- NaMgF3 (P213): DFT-r2SCAN volume 11.8 A^3/atom; vs experiment: NaMgF3 (Pnma): volume 11.18 Å³/atom (293 K, diffraction)
- Hf2Ta5Co6 (R-3m): DFT-r2SCAN net spin moment 0.00 Bohr magnetons per atom
- NaSbTe2 (Cc): DFT-HSE06 calculated direct gap E_g^dir 1.05 eV; vs experiment: NaSbTe2 (alloy, Fm-3m): band gap 0.47 eV
- BaF2 (P42/mnm): DFT-HSE06 ΔE_f -3.93 eV/atom; vs experiment: BaF2 (Fm-3m): formation enthalpy -287.9 kcal/mol (298 K)
- Na2CaZrF8 (I-4): PBE0 calculated bandgap energy 9.33 eV
- LiTiCl3 (F222): r²SCAN+U+rVV10 mass density 2.52 g cm⁻³, ΔE vs. competing phases 25 meV per atom
- Cu2FeVO4 (P21/m): DFT-r2SCAN volume 11.1 A^3/atom
- Sc3RhC4 (C2/m): DFT-r2SCAN mass density 5.12 g cm⁻³, ΔE vs. competing phases -28 meV per atom, E_coh per atom 6.62 eV/atom, density of states at the Fermi level 0.19 per eV per atom
- CsPbCl3 (P4/mbm): r²SCAN+rVV10 net spin moment 0.00 Bohr magnetons per atom
- BiHgO2I (P4mm): r²SCAN+rVV10 ΔE vs. competing phases 56 meV per atom
- Li2ZrBr5Cl (Cc): DFT-r2SCAN net spin moment 0.00 Bohr magnetons per atom
- TiMn6Ge6 (Cmm2): DFT-r2SCAN ΔE_f -0.15 eV/atom
- BaAc2S4 (I-42d): DFT-HSE06 calculated direct gap E_g^dir 3.37 eV
- Li2CuGa (P4/nmm): DFT-r2SCAN ΔE_f -0.24 eV/atom
- Cr2GeC MAX phase: DFT-r2SCAN net spin moment 0.00 Bohr magnetons per atom
- K2Sn2S5 (C2/c): DFT-r2SCAN net spin moment 0.00 Bohr magnetons per atom
- Ti2CuC (P63/mmc): DFT-r2SCAN ΔE_f -0.46 eV/atom
- PdSnF8 (C2/c): DFT-r2SCAN ΔE_f -1.97 eV/atom
- V2MoCl7 (Cc): r²SCAN+U+rVV10 ΔE_f -1.44 eV/atom
- V2CN (R3m): DFT-r2SCAN incompressibility 317 GPa
- Mn3AgC (Pm-3m): DFT-r2SCAN mass density 7.01 g cm⁻³, ΔE vs. competing phases 22 meV per atom, E_coh per atom 4.07 eV/atom, density of states at the Fermi level 0.31 per eV per atom
- AlNb2O6 (Cmmm): r²SCAN+D4 volume 10.7 A^3/atom
- TlAu(CN)2 (R-3m): DFT-r2SCAN net spin moment 0.00 Bohr magnetons per atom
- Ca3TlAs (Cmcm): DFT-r2SCAN ΔE_f -0.82 eV/atom
- MgMoTeO6 (P21212): DFT-HSE06 calculated bandgap energy 4.19 eV
- CdI2-type MnO2, compare: structure: RPBE DFT-RPBE band gap energy E_g 1.25 eV; vs experiment: MnO2 (β): band gap 0.26 eV (thermal gap from intrinsic conduction, intrinsic conductivity vs temperature)
- Li2ZnO2 (P-3m1): DFT-r2SCAN net spin moment 0.00 Bohr magnetons per atom
- TaMnSb2 (P-3m1): DFT-r2SCAN largest site-resolved magnetic moment 3.90 μB, magnetization 0.51 T, absolute value of the spin polarization at E_F 19 %, energy gain of the FM state over the most stable alternative spin configuration 55 meV per magnetic atom
- Y3Pt2 (P4/mbm): DFT-r2SCAN calculated bandgap energy 0.00 eV; vs experiment: Y3Pt2 (R-3): band gap 0 eV (a metal, no gap)
- α-CaCr2O4: r²SCAN+rVV10 ΔE_f -2.76 eV/atom; vs experiment: CaCr2O4 (phase not stated): formation enthalpy -1830 kJ/mol (298 K)
- BaSc2OF6 (Cmmm): DFT-r2SCAN net spin moment 0.00 Bohr magnetons per atom
- Mn2CrReO6 (R3): r²SCAN+U (remark: the magnetic order is undecided) largest site-resolved magnetic moment 4.10 μB, magnetization 0.54 T, energy gain of the FM state over the most stable alternative spin configuration -7.1 meV per magnetic atom